DFT results

When NaInO2 (rhombohedral delafossite, R-3m) is measured, the band gap is 3.9 eV (powder, diffuse reflectance spectroscopy). According to DD-r2SCANH with spin-orbit coupling, NaInO2 (sodium indate) (I41/amd) has a computed bandgap energy of 4.22 eV.
According to hybrid DFT (HSE06), RbAs4O6Br (P6/mmm) has a computed bandgap energy of 4.22 eV.
At the DFT (PBE) level, ThV2Ge2C (P4/mmm) shows a computed bandgap energy of 0.00 eV.
According to DFT (r2SCAN), LaScPt (I4/mmm) has a computed bandgap energy of 0.00 eV.
At the hybrid DFT (HSE06) level, PbHfO4 (Pc) shows a computed bandgap energy of 2.72 eV.
In the lab, La2SbO2 (anti-ThCr2Si2 type tetragonal, I4/mmm) shows a band gap of 0.17 eV (film, optical absorption). According to DFT (r2SCAN), La2SbO2 (Cmce) has a computed bandgap energy of 0.77 eV.
At the DFT (r2SCAN) level, ThRu2As2 (I4/mmm) shows a computed bandgap energy of 0.00 eV.
According to hybrid DFT (HSE06), Ac2O2(SO4) (C2/c) has a computed bandgap energy of 6.27 eV.
At the GW (G0W0 from r2SCAN) level, Y2BrF5 (P21/c) shows a computed bandgap energy of 7.82 eV.
According to hybrid DFT (HSE06), Be3Ga7AlI16 (P1) has a computed bandgap energy of 2.89 eV.
According to DD-r2SCANH with spin-orbit coupling, MgMoO4·H2O (C2/c) has a computed bandgap energy of 7.73 eV.
According to r2SCAN+rVV10, Li3Pd8Pb5 (Pm-3m) has a computed bandgap energy of 0.00 eV.